formula & space group & case & theory & remark & result & observed \\
\hline
Ba2Pt3Zn6 intermetallic & No. 189 & - & GGA-PBEsol & - & volume 20.2 Å³ per atom & - \\
ordered In0.5Ga0.5P0.75As0.25 & No. 160 & - & HSE & - & calculated widest gap near the Fermi level 0.940 eV; calculated gap between filled and empty levels 0.940 eV & - \\
Fe6CoNi & P4/mmm & - & r²SCAN & - & volume 11.5 Å³ per atom & - \\
Sn (0001) surface & No. 194 & d_slab = 15.1 Å, hydrogen termination & WC & - & work function 4.45 eV & - \\
CFSr (010) surface & No. 12 & thickness t = 4.1 Å & HSE & - & calculated smallest direct gap 4.705 eV & - \\
magnesium vanadium oxide (MgV2O6) & No. 12 & - & PET-OMAD-S (machine-learned potential) & - & shear modulus (Hill average) 28.60 GPa; Young's modulus (Hill average) 69.51 GPa; Poisson's ratio (Hill average) 0.215; longitudinal speed of sound in a polycrystal 5.021 km/s; transverse speed of sound in a polycrystal 3.025 km/s; elastic Debye temperature 422.3 K & - \\
Y5PdCu4 intermetallic & No. 123 & (101) face, thickness t = 10.1 Å & GGA-PBEsol & - & work function 3.51 eV & - \\
iron aluminum silicide (Fe2AlSi) & No. 123 & - & optB86b-vdW & doubtful: it includes the strain energy of another functional's geometry & energy of formation -0.50 eV per atom & - \\
barium magnesium zinc germanide (BaMg2Zn2Ge2) & No. 166 & Ga_Ge, sublattice concentration 1/8 & HSE & doubtful & density of states within about 0.4 eV of the Fermi level 0.229 states/eV per atom & - \\
Ca4RhPd3 intermetallic & No. 123 & - & GGA-PBEsol & - & density of states within about 0.4 eV of the Fermi level 0.397 states/eV per atom & - \\
cubic perovskite NiO3Sr & - & V_Ni (q = 0), simulation box of 40 atoms & r²SCAN & doubtful: the cells may be in different spin or electronic states, so their differences needn't come from the stated change & density of states within about 0.4 eV of the Fermi level 0.803 states/eV per atom; net spin moment of the cell 6.565 μB; largest spin moment on one atom 0.707 μB & - \\
magnesium zinc oxide (MgZn5O6) & No. 12 & (100) face, thickness t = 6.4 Å & HSE & - & calculated band gap 2.53 eV & - \\
Cu5Al4 intermetallic & No. 139 & (110) face, thickness t = 16.7 Å & r2SCAN+rVV10 & - & density of states within about 0.2 eV of the Fermi level 0.326 states/eV per atom & - \\
ordered InAs0.5Sb0.5 (110) surface & No. 122 & thickness t = 6.7 Å & HSE & - & calculated smallest direct gap 1.102 eV & InAs0.5Sb0.5 (alloy, zinc blende, F-43m): band gap = 0.11 eV (film, 5 K, magneto-infrared transmission) \\
CGe3 & No. 59 & - & r²SCAN & - & density 5.619 g/cm³; mean distance to the nearest neighbour 2.023 Å; lattice constant a 3.602 Å; lattice constant b 7.265 Å; lattice constant c 5.192 Å; mean distance from Ge to its nearest neighbour 2.033 Å & - \\
ordered PbS0.5Te0.5 (11-20) surface & No. 160 & thickness t = 12.8 Å & HSE & - & mean distance to the nearest neighbour 2.844 Å; distance between the film's outermost nuclei 11.34 Å; shortest distance between two atoms 2.641 Å & - \\
Zr2Ni2Au intermetallic & No. 127 & (100) face, thickness t = 10.4 Å & GGA-PBEsol & - & surface energy 2.17 J/m² & - \\
CuB2SnO6 & P-1 & S substituting for O (site 1 of 3), 1 in 18 & HSE & - & calculated gap between filled and empty levels 2.555 eV; net spin moment of the cell 3 μB; largest spin moment on one atom 0.792 μB & - \\
SrRuAgP & P4/nmm & (100) surface, 7.9 Å film & r²SCAN & - & work function 3.75 eV & - \\
cesium palladium sulfide (Cs2Pd3S4) & No. 69 & (110) face, thickness t = 10.8 Å & HISS & doubtful: it includes the strain energy of another functional's geometry & surface energy 0.93 J/m² & - \\
francium copper oxide (FrCuO2) & No. 63 & (100) face, thickness t = 13.7 Å & GGA-PBEsol & - & surface energy 0.19 J/m² & - \\
yttrium aluminum silicide (YAlSi) & No. 157 & B_i (q = 0), simulation box of 27 atoms & r²SCAN & - & largest shift of a host atom 0.203 Å & - \\
Co5Pd intermetallic & No. 164 & (11-20) face, thickness t = 7.6 Å & GGA-PBEsol & - & net moment 1.48 μB per atom & - \\
Ag3Au3GaIn2Y3 & No. 44 & - & WC & - & density of states within about 0.4 eV of the Fermi level 0.363 states/eV per atom & - \\
lead tin sulfide (Pb3SnS4) & No. 12 & - & GGA-PBEsol & doubtful: the gap is so narrow that the bands may be crossed or inverted & calculated smallest direct gap 0.102 eV & - \\
bismuth yttrium oxide (BiYO3) & No. 33 & - & MACE-MPA-0 (machine-learned potential) & - & energy of formation -2.52 eV per atom & - \\
ordered CdSe0.5Te0.5 & No. 156 & Mg_Cd (next to 1 Se and 3 Te), sublattice concentration 1/16 & r²SCAN & - & lattice constant a 4.485 Å; lattice constant c 14.63 Å; mean distance from the doped site to its 4 nearest neighbours 2.715 Å; change in volume per atom -0.361 % & - \\
Ti4FeRh & P4/mmm & (101) surface, 8.6 Å film & r²SCAN & - & work function 3.30 eV & - \\
cubic perovskite O3SiSr & - & Cr_Si, sublattice concentration 1/8 & r²SCAN & doubtful: the run may have ended in a false, metastable or unconverged electronic or spin state & calculated widest gap near the Fermi level 2.673 eV; calculated gap between filled and empty levels 0.000 eV & - \\
S4SnTe & No. 10 & free-standing 2D crystal, 1L & rVV10 & - & electron affinity 5.44 eV & - \\
Ga2GeTe (110) surface & No. 122 & thickness t = 8.4 Å & DFT-LDA & - & ionization potential 4.83 eV & - \\
lanthanum platinum antimonide (LaPt6Sb) & No. 123 & - & r²SCAN & - & calculated band gap 0.00 eV & - \\